First-principles data

compound, space group, system, measured, functional, result
BaSiP2O8, C2/m, -, -, HSE, shortest distance from Ba to its first shell of neighbours 2.767 Å; longest distance from Ba to its first shell of neighbours 2.976 Å
ordered Mg0.25Cd0.75Po, P-43m, -, -, PET-MAD-S 1.6+D3(BJ) (machine-learned potential), bulk modulus 37 GPa
Zr2NiSi2, Immm, on the lattice of Zr2PdSi2, -, r²SCAN, mean distance to the nearest neighbour 2.563 Å; mean distance from the Ni site to its 4 nearest neighbours 2.383 Å
VRh3, Pm-3m, +1.6% biaxial strain in the (001) plane, unstrained VRh3 (Pm-3m): volume 13.55 Å³/atom (diffraction), MS-PBEl, volume 13.7 Å³ per atom